First-principles data

r2SCAN run on cubic Mn3GeN (#221) finished: largest atomic magnetic moment = 3.23 μB, μ0M = 0.66 T, magnitude of the spin polarization at the Fermi level = 18 %, magnetic energy difference ΔE = E_other − EFM (lowest-energy other order) = -192.4 meV per magnetic atom; vs measured: Mn3GeN (T4 tetragonal, I4/mcm): saturation moment per atom = 0.158 μB (approximate, extrapolated to 0 K and infinite field)
r2SCAN run on orthorhombic CoMnSe2 (#33) finished: largest atomic magnetic moment = 4.22 μB, μ0M = 0.25 T, magnetic energy difference ΔE = E_other − EFM (lowest-energy other order) = -177 meV per magnetic atom
PBE run on cubic Ba4MnFe3O12 (#204) finished: largest atomic magnetic moment = 2.83 μB, μ0M = 0.42 T, magnitude of the spin polarization at the Fermi level = 98 %, magnetic energy difference ΔE = E_other − EFM (lowest-energy other order) = -0.4 meV per magnetic atom
r2SCAN+U+rVV10 run on Lu6CoI12 (R-3) finished: largest atomic magnetic moment = 1.07 μB, μ0M = 0.00 T, magnetic energy difference ΔE = E_other − EFM (lowest-energy other order) = -29 meV per magnetic atom
r2SCAN run on monoclinic Na3Fe2O4 (#15) finished: largest atomic magnetic moment = 3.35 μB, μ0M = 0.00 T, magnetic energy difference ΔE = E_other − EFM (lowest-energy other order) = -160.8 meV per magnetic atom
r2SCAN run on rhombohedral NiCrSe2 (#160) finished: largest atomic magnetic moment = 3.01 μB, μ0M = 0.36 T, magnitude of the spin polarization at the Fermi level = 56 %, magnetic energy difference ΔE = E_other − EFM (lowest-energy other order) = 18 meV per magnetic atom
r2SCAN+U run on monoclinic Rb2InCrCl6 (#14) finished: largest atomic magnetic moment = 2.86 μB, μ0M = 0.00 T, magnetic energy difference ΔE = E_other − EFM (lowest-energy other order) = -11 meV per magnetic atom
r2SCAN run on Ra2NiN2 (I4/mmm) finished: largest atomic magnetic moment = 1.03 μB, μ0M = 0.00 T
r2SCAN run on hexagonal FeRh3 (#194) finished: largest atomic magnetic moment = 3.36 μB, μ0M = 0.00 T, magnitude of the spin polarization at the Fermi level = 0.0 %, magnetic energy difference ΔE = E_other − EFM (lowest-energy other order) = -73.5 meV per magnetic atom
r2SCAN run on hexagonal LaMnNi4 (#180) (remark: the magnetic order is undecided) finished: largest atomic magnetic moment = 3.65 μB, μ0M = 0.22 T, magnitude of the spin polarization at the Fermi level = 20 %, magnetic energy difference ΔE = E_other − EFM (lowest-energy other order) = 0.0 meV per magnetic atom; vs measured: LaMnNi4 (alloy, P6/mmm): ordered moment = 3.25 μB (for Mn, 30 K, neutron powder diffraction)
r2SCAN+U+rVV10 run on tetragonal Ag2MnI4 (#121) finished: largest atomic magnetic moment = 4.52 μB, μ0M = 0.00 T, magnetic energy difference ΔE = E_other − EFM (lowest-energy other order) = -1 meV per magnetic atom
r2SCAN run on trigonal K2Sr2Ir2O9 (#150) finished: largest atomic magnetic moment = 0.96 μB, μ0M = 0.00 T, magnetic energy difference ΔE = E_other − EFM (lowest-energy other order) = -128 meV per magnetic atom
r2SCAN run on orthorhombic Ta2VWN6 (#25) finished: largest atomic magnetic moment = 0.60 μB, μ0M = 0.07 T, magnitude of the spin polarization at the Fermi level = 4 %, magnetic energy difference ΔE = E_other − EFM (lowest-energy other order) = 0.0 meV per magnetic atom
PBE run on cubic Fe3Rh (#225) finished: largest atomic magnetic moment = 2.91 μB, μ0M = 2.12 T, magnitude of the spin polarization at the Fermi level = 26 %, magnetic energy difference ΔE = E_other − EFM (lowest-energy other order) = 107 meV per magnetic atom; vs measured: Fe0.75Rh0.25 (alloy): saturation moment per atom = 2.39 μB (0 K)
r2SCAN+U+rVV10 run on trigonal Tl2CuVCl6 (#164) (remark: the magnetic order is undecided) finished: largest atomic magnetic moment = 1.80 μB, μ0M = 0.10 T, magnetic energy difference ΔE = E_other − EFM (lowest-energy other order) = 0.0 meV per magnetic atom
r2SCAN+U run on orthorhombic FeGeO3(OH) (#31) finished: largest atomic magnetic moment = 3.96 μB, μ0M = 0.00 T, magnetic energy difference ΔE = E_other − EFM (lowest-energy other order) = -55 meV per magnetic atom